Calculations on a substitutional Cu impurity at the Co site (CuCo) in Co1 Pt7 in Fm-3m (1-in-4 replacement) with r2SCAN (remark: doubtful) yield an average DOS within approximately ±0.4 eV of the Fermi level of 1.005 states/eV per atom, a degree of spin polarisation around EF of -11.76 % and a total magnetization of the cell of 12.62 Bohr magnetons.
Calculations on a substitutional Au impurity at the Rh site (AuRh) in As1 Ca2 Rh3 in R-3m (1-in-12 replacement) with r2SCAN+SOC yield an average DOS within approximately ±0.4 eV of the Fermi level of 0.478 states/eV per atom.
Calculations on Cr substituting for Ge in kesterite Cu2ZnGeS4 in I-4 (1 in 4) with r2SCAN yield a total magnetization of the cell of 1.999 Bohr magnetons and a maximum local spin moment of 2.553 Bohr magnetons.
With r2SCAN, we obtain for a (111) slab of B1 Mn2 Rh6 in Fm-3m (8.9 Å thin film) an average DOS within approximately ±0.2 eV of the Fermi level of 0.807 states/eV per atom, a degree of spin polarisation around EF of 14.60 % and a maximum local spin moment of 4.389 Bohr magnetons.
Calculations on a substitutional S impurity at the F site (SF) (site 1 of 3) in Au2 F8 Mg1 in C2/m (1-in-24 replacement) with DD-r2SCANH yield a calculated largest energy gap near the Fermi level of 4.348 eV, a calculated E_gap (HOMO-LUMO) of 4.348 eV, a total magnetization of the cell of 1 Bohr magnetons and a maximum local spin moment of 0.635 Bohr magnetons.
Calculations on Pd12 W1 in Im-3 with EAM (force field) yield a volume of 15.9 A^3/atom.
With r2SCAN, we obtain for a (101) slab of Sn2 V1 in I4/mcm (10.3 Å thin film) a surface energy σ of 0.93 J m-2.
With r2SCAN+D4+SOC, we obtain for a nanosheet of indium monotelluride (InTe) in R-3m (layer number N = 1) (remark: doubtful) an effective mass of electrons of 0.15 m_e.
Calculations on a substitutional Ni impurity at the Pt site (NiPt) (next to 10 Pt and 2 Sc) in Pt7 Sc1 in Fm-3m (1-in-28 replacement) with r2SCAN yield an average DOS within approximately ±0.4 eV of the Fermi level of 0.926 states/eV per atom.
Calculations on a (100) slab of Cr1 Hf2 Si2 in P4/mbm (6.4 Å thin film) with PBEsol yield an average DOS within approximately ±0.2 eV of the Fermi level of 0.801 states/eV per atom, a degree of spin polarisation around EF of -39.88 % and a maximum local spin moment of 2.163 Bohr magnetons.
Calculations on the neutral Rb vacancy (VRb) (16-fold site) in Au2 O1 Rb4 in C2/m (periodic cell with 35 atoms) with HSE06 yield a calculated E_gap (HOMO-LUMO) of 0.564 eV, a total magnetization of the cell of 1 Bohr magnetons and a maximum local spin moment of 0.096 Bohr magnetons.
With HSE06, we obtain for zinc metastannate (ZnSnO3) in R32 a calculated largest energy gap near the Fermi level of 3.041 eV and a calculated E_gap (HOMO-LUMO) of 3.041 eV. Experiment gives ZnSnO3 (R-3) a band gap of 3.7 eV (powder, optical absorption).
Calculations on a substitutional Pb impurity at the Sn site (PbSn) in Au2 Cu2 Sn1 in P4/mbm (1-in-6 replacement) with HSE06 yield an average DOS within approximately ±0.4 eV of the Fermi level of 0.210 states/eV per atom.
Calculations on a nanosheet of Mo1 Re1 Se4 in Pmmn (2 monolayers) with MS-PBEl yield an average DOS within approximately ±0.2 eV of the Fermi level of 0.466 states/eV per atom.
Calculations on a (11-20) slab of Cd3 S2 Te2 Zn1 in P3m1 (10.7 Å thin film) with r2SCAN yield a surface energy σ of 0.25 J m-2.
With r2SCAN, we obtain for the neutral In vacancy (VIn) (next to 2 As and 2 P) in As1 Ga1 In4 P4 in I-4m2 (periodic cell with 30 atoms) a mean radial displacement of the defect's first coordination shell (positive outward) of -0.761 Å and a max. displacement of host atoms of 2.436 Å.
With r2SCAN, we obtain for a substitutional vanadium impurity at the Cr site in chromyl fluoride (CrO2F2) in P2_1/c (1-in-8 replacement) (remark: doubtful: this method may have relaxed the cell to another structure than the given one) a calculated largest energy gap near the Fermi level of 1.639 eV and a calculated E_gap (HOMO-LUMO) of 1.639 eV.
Calculations on B2 Fe6 Si1 in Immm with LDA yield an average DOS within approximately ±0.4 eV of the Fermi level of 1.097 states/eV per atom, a degree of spin polarisation around EF of -8.89 % and a maximum local spin moment of 1.433 Bohr magnetons.
With r2SCAN+rVV10, we obtain for a neutral Pt-on-Se antisite defect (PtSe) (site 1 of 4) in Pt4 S1 Se4 Te3 in Pm (24-atom supercell, referenced to the pure elements) a defect formation energy of 1.19 eV.
With r2SCAN+D3(BJ), we obtain for the neutral O vacancy (VO) in As1 Fr1 O6 Te1 in P312 (27-atom supercell, referenced to the pure elements) (remark: doubtful: the cell isn't fully relaxed) a defect formation energy of 2.35 eV.
With N12-SX, we obtain for a nanosheet of Al2 Se5 in C2/m (layer number N = 1) a CBM depth below vacuum of 3.43 eV.
Calculations on Cs2NpBr6 in Fm-3m with HSE06 (remark: not the ground state) yield a maximum local spin moment of 3.198 Bohr magnetons.
Calculations on a neutral Ti-on-Sr antisite in SrTiF5 in C2/c (28-atom cell, from the pure elements) with HSE06 (remark: doubtful: it includes the strain energy of another functional's geometry) yield a defect formation energy of 3.09 eV.
Calculations on a (11-20) slab of Al1 As3 In4 N2 in R3m (7.8 Å thin film) with r2SCAN yield an avg. NN distance rNN of 2.237 Å, a slab thickness between the outermost nuclei of 7.126 Å and a separation of the closest pair of atoms of 1.790 Å.
With r2SCAN+rVV10, we obtain for a substitutional Sn impurity at the Hg site (SnHg) in mercury telluride (HgTe) in F-43m (1-in-16 replacement) a calculated largest energy gap near the Fermi level of 0.207 eV and a calculated E_gap (HOMO-LUMO) of 0.207 eV. Measurements on undoped HgTe (F-43m) find a band gap of 0 eV (a semimetal, at an unstated temperature).
Calculations on Ag2 S1 Te2 in C2/m with r2SCAN yield a Debye temperature (elastic) of 131.2 K.
Calculations on a (10-10) slab of Al2 O6 Pb1 Zr1 in P-3m1 (9.0 Å thin film) with HSE06 yield a CBM depth below vacuum of 2.19 eV.
With AM05, we obtain for a substitutional Ag impurity at the Pt site (AgPt) in As1 La1 Pt1 in P6_3/mmc (1-in-8 replacement) (remark: doubtful: it includes the strain energy of another functional's geometry) a ΔE_sub of 1.39 eV.
Calculations on rhombohedral potassium niobate in R3m with r2SCAN-L yield a calculated largest energy gap near the Fermi level of 2.289 eV and a calculated E_gap (HOMO-LUMO) of 2.289 eV.
With r2SCAN+D4, we obtain for a neutral Zn vacancy (4-fold site) in MgZn3Si2O8 in Imm2 (28-atom cell, from the pure elements) (remark: doubtful: it includes the strain energy of another functional's geometry) a defect formation energy of 5.58 eV.
With rev-vdW-DF2, we obtain for the (001) surface of Ba4AgGe in C2/c (12.3 Å film) a calculated E_gap of 0.00 eV.
Calculations on S3 Se3 Ti2 Zr1 in R3 with rev-vdW-DF2 yield an E_f of -1.38 eV atom⁻¹.